Calculated properties

Fe3Ga [Immm], uniaxial [010] strain of +1% by SCAN -> density of states within about 0.2 eV of the Fermi level 0.483 states/eV per atom, mean Fermi velocity 4.618 10⁵ m/s, spin polarisation near the Fermi level -32.49 %, largest spin moment on one atom 2.636 μB; vs experiment: unstrained Fe3Ga (Fm-3m): ordered moment = 1.5 μB (for Fe, 298 K, site A)
NiAu2 [I4/mmm] by r²SCAN (remark: doubtful: the average over energy may be far from the value at the Fermi level itself, and can even change the other way) -> density of states within about 0.2 eV of the Fermi level 0.839 states/eV per atom, mean Fermi velocity 3.574 10⁵ m/s
MnRuNiAl [F-43m] by SCAN+rVV10 -> density of states within about 0.2 eV of the Fermi level 0.478 states/eV per atom, mean Fermi velocity 1.713 10⁵ m/s, spin polarisation near the Fermi level 83.25 %, largest spin moment on one atom 3.413 μB
PdCu3 [I4/mmm] by r²SCAN -> density of states within about 0.2 eV of the Fermi level 0.315 states/eV per atom, mean Fermi velocity 8.348 10⁵ m/s, Drude plasma energy (mean over directions) 7.251 eV, Drude plasma energy (in the basal plane) 7.032 eV, Drude plasma energy (along c) 7.671 eV, resistivity times mean free path, ρλ (mean over directions) 8.736 10⁻¹⁶ Ω m²
In2Se (indium(I) selenide) [P-3m1] by LDA -> density of states within about 0.2 eV of the Fermi level 0.301 states/eV per atom, mean Fermi velocity 8.357 10⁵ m/s
HfNbAsP [P6_3mc], with the lattice vectors of HfZrAsP by vdW-DF3-opt1 -> density of states within about 0.2 eV of the Fermi level 0.494 states/eV per atom
Nb2VMo [Fm-3m] by MS0 -> density of states within about 0.2 eV of the Fermi level 1.232 states/eV per atom, mean Fermi velocity 4.893 10⁵ m/s
TiNb2 [I4/mmm] by WC -> density of states within about 0.2 eV of the Fermi level 1.827 states/eV per atom, mean Fermi velocity 3.142 10⁵ m/s
Pt3Ni3Ge2Si [P-62m] by HSE06 -> density of states within about 0.2 eV of the Fermi level 0.209 states/eV per atom
HfTiCu [P4/mmm] by PBEsol (remark: doubtful: the average over energy may be far from the value at the Fermi level itself, and can even change the other way) -> density of states within about 0.2 eV of the Fermi level 0.571 states/eV per atom
ordered Hf0.5Zr0.5Mn2 [F-43m], uniaxial [110] strain of -1% by AM05 -> density of states within about 0.2 eV of the Fermi level 1.097 states/eV per atom, spin polarisation near the Fermi level 36.39 %, largest spin moment on one atom 0.853 μB
In (indium) [R-3m] by BEEF-vdW -> density of states within about 0.2 eV of the Fermi level 0.518 states/eV per atom, Drude plasma energy (mean over directions) 9.751 eV, Drude plasma energy (in the basal plane) 9.480 eV, Drude plasma energy (along c) 10.27 eV, resistivity times mean free path, ρλ (mean over directions) 7.523 10⁻¹⁶ Ω m², resistivity times mean free path, ρλ (in the basal plane) 7.905 10⁻¹⁶ Ω m²; vs experiment: In (I4/mmm): plasma energy = 10.9 eV (unrestricted Drude plus two-Lorentz fit)
TiPdRhGa [I-4m2] by r2SCAN+SOC -> density of states within about 0.2 eV of the Fermi level 0.355 states/eV per atom, mean Fermi velocity 2.509 10⁵ m/s
Zr2PtAu [P4/mmm] by PBEsol -> density of states within about 0.2 eV of the Fermi level 0.991 states/eV per atom, mean Fermi velocity 5.181 10⁵ m/s, elastic constant C11 183.6 GPa, elastic constant C12 105.2 GPa, elastic constant C13 163.9 GPa, elastic constant C33 245.9 GPa
ScLaPt2Al2 [P-3m1], at 8 GPa by WC -> density of states within about 0.2 eV of the Fermi level 0.638 states/eV per atom
TaNbPd4 [Pmmm] by HSE06 -> density of states within about 0.2 eV of the Fermi level 0.485 states/eV per atom
Sr2Ir3Ag [R-3m] by r²SCAN -> density of states within about 0.2 eV of the Fermi level 1.000 states/eV per atom, Drude plasma energy (mean over directions) 3.432 eV, Drude plasma energy (in the basal plane) 4.038 eV, Drude plasma energy (along c) 1.654 eV, resistivity times mean free path, ρλ (mean over directions) 14.16 10⁻¹⁶ Ω m², resistivity times mean free path, ρλ (in the basal plane) 10.73 10⁻¹⁶ Ω m²
Zr3In [Pmmm] by HISS -> density of states within about 0.2 eV of the Fermi level 0.829 states/eV per atom
Cr2MoVN4 [P3m1] by r2SCAN+rVV10 -> density of states within about 0.2 eV of the Fermi level 0.509 states/eV per atom
Ir3Au [R-3m] by r2SCAN+SOC -> density of states within about 0.2 eV of the Fermi level 0.898 states/eV per atom, mean Fermi velocity 4.866 10⁵ m/s
HfMoNiSi2 [I-4m2], with the lattice vectors of HfCoNiSi2 by rVV10 -> density of states within about 0.2 eV of the Fermi level 0.707 states/eV per atom
HfMoTi2N4 [Pmm2] by optB86b-vdW -> density of states within about 0.2 eV of the Fermi level 0.500 states/eV per atom
CaAgIn5 [P4/mmm] by PBEsol -> density of states within about 0.2 eV of the Fermi level 0.403 states/eV per atom
MgRuGa [I4mm] by PBEsol -> density of states within about 0.2 eV of the Fermi level 0.503 states/eV per atom, mean Fermi velocity 4.031 10⁵ m/s, shear modulus (Hill average) 61.88 GPa, Young's modulus (Hill average) 152.5 GPa, elastic constant C11 194.7 GPa, elastic constant C12 93.59 GPa